First-principles data

In experiments on GaSb (P63mc), the band gap is 0.84 eV (nanostructure, monochromated valence EELS onset). With GW (G0W0 from PBEsol), we obtain for wurtzite GaSb [P63mc] (2 GPa) a calculated lowest direct bandgap of 0.668 eV.
Calculations on CdZn3S2Se2 [P3m1] (at 6 GPa) with HSE06+D3(BJ)-ATM yield a calculated lowest direct bandgap of 1.939 eV.
Experiment gives ZnS (F-43m) a band gap of 3.66 eV (zincblende, 300 K). Calculations on zinc-blende ZnS [F-43m] with PBE+D3 yield a calculated lowest direct bandgap of 2.105 eV.
Calculations on Hf2PbSrO6 [Pmm2] with PBE yield a calculated lowest direct bandgap of 3.339 eV.
With HSE06@PBE, we obtain for Si2GeO6 [C222] ((001) plane strained biaxially by +0.8%) a calculated lowest direct bandgap of 6.621 eV.
Calculations on a sheet of CdBr2 (on the lattice of CdCl2) with PBE yield a calculated lowest direct bandgap of 3.235 eV.
With HSE06@PBE, we obtain for Tl5Cl9 [R-3c] (6 GPa) a calculated lowest direct bandgap of 2.559 eV.
In experiments on unstrained MgO (rock-salt, Fm-3m), the band gap is 7.8 eV (approximate). With GW (G0W0 from PBE), we obtain for wurtzite MgO ((0001) plane strained biaxially by +1.5%) a calculated lowest direct bandgap of 5.371 eV.
As measured, GaTe0.5Se0.5 (alloy, monoclinic, C2/m) has a band gap of 1.8 eV (nanostructure, photoluminescence). With GW (G0W0 from PBE), we obtain for Ga2TeSe [P63mc] a calculated lowest direct bandgap of 1.113 eV.
Calculations on MgNaHBr2 [Pmmm] with r²SCAN yield a calculated lowest direct bandgap of 4.730 eV.
Calculations on a two-dimensional crystal of SnTiF8 with HSEsol yield a calculated lowest direct bandgap of 6.040 eV.
In the lab, Mg0.25Zn0.75O (alloy, wurtzite, P63mc) shows a band gap of 3.8 eV (film, 300 K, optical absorption). Calculations on Zn3MgO4 [Cc] ((001) plane strained biaxially by -1%) with GLLB-SC yield a calculated lowest direct bandgap of 3.260 eV.
With HSE06@PBE, we obtain for brucite MgH2O2 [P-3m1] (+4.5% shear strain between [0001] and [1-100]) a calculated lowest direct bandgap of 6.338 eV.
With HSEsol, we obtain for CdMgO2 [P3m1] (using the MgZnO2 cell parameters) a calculated lowest direct bandgap of 2.335 eV.
With PW91, we obtain for Li3Na2F5 [I4/mmm] a calculated lowest direct bandgap of 7.085 eV.
With r²SCAN, we obtain for TiSiC2 [P3m1] a calculated lowest direct bandgap of 1.308 eV.
With GFN1-xTB (tight binding), we obtain for MoSSe [P3m1] (+1.5% biaxial strain in the (0001) plane) (remark: doubtful: it relaxed to a cell whose proportions differ from the given one's by over 8%) a calculated lowest direct bandgap of 0.373 eV.
With HSE06@PBE, we obtain for ZnMg2O3 [P-6m2] ((0001) plane strained biaxially by -1%) a calculated lowest direct bandgap of 4.276 eV.
With PBE, we obtain for HfSi4C5 [P3m1] a calculated lowest direct bandgap of 1.200 eV.
Experiment gives MgZnO2 (alloy, P63mc) a band gap of 4.5 eV (film). With PBE+D3, we obtain for MgZnO2 [R-3m] (-1.2% uniaxial strain along [0001]) a calculated lowest direct bandgap of 2.981 eV.
Calculations on PbLiKN2 [P-4m2] with PBE (remark: doubtful: the gap is so narrow that the bands may be crossed or inverted) yield a calculated lowest direct bandgap of 0.203 eV.
Calculations on HfTiSrBaO6 [I-4] ((110) plane strained biaxially by -1%) with PBEsol yield a calculated lowest direct bandgap of 2.560 eV.
Calculations on Ca2NH [P-3m1] (-3% uniaxial strain parallel to [0001]) with PBE0 yield a calculated lowest direct bandgap of 3.367 eV.
Calculations on Ca3H2I4 [I4/mmm] (6 GPa) with PBE0@PBE yield a calculated lowest direct bandgap of 4.131 eV.